Calculated properties

* cubic InTe (#225): r2SCAN volume 30.2 Å3/atom; vs measured: volume = 29.22 Å³/atom (diffraction)
* rocksalt NaF (#225): r2SCANh modulus of elasticity in shear (isotropic) 36.1 GPa, polycrystalline Young's modulus E 89.1 GPa, isotropic Poisson's ratio 0.232, elastic constant C11 121 GPa, elastic constant C12 22.8 GPa, elastic constant C13 22.8 GPa; vs measured: shear modulus = 31 GPa (cubic, polycrystal, 293 K), Young's modulus = 79.01 GPa (single crystal), Poisson's ratio = 0.236 (isotropic average of measured elastic constants), C11 = 97 GPa (cubic, single crystal, 298 K), C12 = 24.2 GPa (single crystal)